First-principles data

When Ta2O5 in Cmcm is calculated with HSE06, the calculated maximum gap around the Fermi energy is 4.670 eV and the calculated gap between the highest occupied and lowest unoccupied levels is 4.670 eV. As measured, Ta2O5 (phase not stated) has a band gap of 4.0 eV (n-type).

When a neutral Mg vacancy (V_Mg) in MgBe2N2 in P-3m1 (45 atoms per supercell) is calculated with r²SCAN (remark: doubtful: the moment doesn't fit the electron count, so bands are partly filled on this k-mesh), the calculated maximum gap around the Fermi energy is 5.031 eV and the calculated gap between the highest occupied and lowest unoccupied levels is 0.000 eV.

We ran HSEsol on S substituting for Br in YHBrI in P63mc (1 in 8) (remark: doubtful: the run may have ended in a false, metastable or unconverged electronic or spin state) and found that its calculated maximum gap around the Fermi energy is 3.663 eV, its calculated gap between the highest occupied and lowest unoccupied levels is 0.000 eV, its total magnetization of the cell is 0.500 μB and its largest local magnetic moment (spin contribution) is 0.094 μB.

When a substitutional P impurity at the C site (P_C) in Si4CGe3 in I-42m (on 1 of 8 sublattice sites) is calculated with MS0, the calculated maximum gap around the Fermi energy is 0.779 eV and the calculated gap between the highest occupied and lowest unoccupied levels is 0.000 eV.

When a neutral Rb-on-Cs antisite in CsRbK2Cl4 in P2/m (32-atom cell) is calculated with r²SCAN+D3(BJ)-ATM, the calculated maximum gap around the Fermi energy is 5.601 eV and the calculated gap between the highest occupied and lowest unoccupied levels is 5.601 eV.

We ran HISS+SOC on Ga2AlPSb2 in P1 and found that its calculated maximum gap around the Fermi energy is 0.973 eV and its calculated gap between the highest occupied and lowest unoccupied levels is 0.973 eV.

When CdHg7S4Se4 in Pm is calculated with HISS, the calculated maximum gap around the Fermi energy is 0.572 eV and the calculated gap between the highest occupied and lowest unoccupied levels is 0.572 eV.

We ran HSE06 on Ga2Al5As7 in Imm2 and found that its calculated maximum gap around the Fermi energy is 2.010 eV and its calculated gap between the highest occupied and lowest unoccupied levels is 2.010 eV.

We ran HSE06 on a substitutional Fe impurity at the Al site (Fe_Al) in pseudobrookite-type Al2TiO5 (on 1 of 12 sublattice sites) and found that its calculated maximum gap around the Fermi energy is 4.021 eV, its calculated gap between the highest occupied and lowest unoccupied levels is 4.021 eV, its total magnetization of the cell is 5 μB and its largest local magnetic moment (spin contribution) is 4.081 μB.

We ran M05 on In2Ga3PAs4 in Cm and found that its calculated maximum gap around the Fermi energy is 1.695 eV and its calculated gap between the highest occupied and lowest unoccupied levels is 1.695 eV.

When a substitutional Lu impurity at the Cd site (Lu_Cd) in chalcopyrite CdGeAs2 (on 1 of 8 sublattice sites) is calculated with HSE06, the calculated maximum gap around the Fermi energy is 0.537 eV and the calculated gap between the highest occupied and lowest unoccupied levels is 0.000 eV. As measured, undoped CdGeAs2 (I-42d) has a band gap of 0.57 eV.

We ran HSE06 on CsKSeF6 in P312 and found that its calculated maximum gap around the Fermi energy is 5.846 eV and its calculated gap between the highest occupied and lowest unoccupied levels is 5.846 eV.

When a substitutional Mn impurity at the Fe site (Mn_Fe) in alpha-BiFeO3 (on 1 of 6 sublattice sites) is calculated with LDA (remark: doubtful), the calculated maximum gap around the Fermi energy is 0.282 eV.

When a substitutional Bi impurity at the Te site (Bi_Te) (site 2 of 3) in Mg3Cd2ZnTe6 in P-4m2 (on 1 of 24 sublattice sites) is calculated with r²SCAN+rVV10 (remark: doubtful), the calculated maximum gap around the Fermi energy is 1.145 eV.

We ran B3LYP on a substitutional S impurity at the Se site (S_Se) in HgAl2SeTe3 in P1 (on 1 of 5 sublattice sites) and found that its calculated maximum gap around the Fermi energy is 2.191 eV and its calculated gap between the highest occupied and lowest unoccupied levels is 2.191 eV.

When a neutral Ca vacancy (V_Ca) in a sheet of CaO4Cl2 (28 atoms per supercell) is calculated with HISS, the calculated maximum gap around the Fermi energy is 4.712 eV, the calculated gap between the highest occupied and lowest unoccupied levels is 0.000 eV, the total magnetization of the cell is 2 μB and the largest local magnetic moment (spin contribution) is 0.082 μB.

We ran HSE06 on a substitutional Si impurity at the B site (Si_B) (site 1 of 2) in GaB4P5 in Imm2 (on 1 of 12 sublattice sites) (remark: doubtful: the cell isn't fully relaxed) and found that its calculated maximum gap around the Fermi energy is 0.668 eV and its calculated gap between the highest occupied and lowest unoccupied levels is 0.000 eV.

We ran DD-PBE0 on orthorhombic SiS2 in Ibam and found that its calculated maximum gap around the Fermi energy is 4.622 eV and its calculated gap between the highest occupied and lowest unoccupied levels is 4.622 eV.

We ran LC-ωPBE on K2Te3 in Pnma and found that its calculated maximum gap around the Fermi energy is 6.073 eV and its calculated gap between the highest occupied and lowest unoccupied levels is 6.073 eV.

We ran r²SCANh on Ge5S2Se2Te in Cm and found that its calculated maximum gap around the Fermi energy is 0.574 eV and its calculated gap between the highest occupied and lowest unoccupied levels is 0.574 eV.

When ilmenite NiTiO3 in R-3 is calculated with r²SCAN0 (remark: not the ground state), the calculated maximum gap around the Fermi energy is 5.242 eV, the calculated gap between the highest occupied and lowest unoccupied levels is 5.242 eV and the largest local magnetic moment (spin contribution) is 1.773 μB. When it is measured, the ordered moment is 2.3 μB (for Ni, neutron diffraction).

When a neutral Au antisite on the Sc site (Au_Sc) in BaScAuSe3 in P21/m (24 atoms per supercell) is calculated with r²SCAN, the calculated maximum gap around the Fermi energy is 0.328 eV and the calculated gap between the highest occupied and lowest unoccupied levels is 0.130 eV.

We ran revM11 on a substitutional Cd impurity at the Li site (Cd_Li) in antifluorite Li2O (with 2.5% cadmium) (remark: doubtful) and found that its calculated maximum gap around the Fermi energy is 6.071 eV. When undoped Li2O (Fm-3m) is measured, the band gap is 8.0 eV.

When a neutral W vacancy in 2H-WS2 in P63/mmc (24-atom cell) is calculated with B3LYP (remark: doubtful), the calculated maximum gap around the Fermi energy is 0.567 eV and the calculated gap between the highest occupied and lowest unoccupied levels is 0.567 eV. In the lab, undoped WS2 (P63/mmc) shows a band gap of 1.4 eV (indirect, bulk).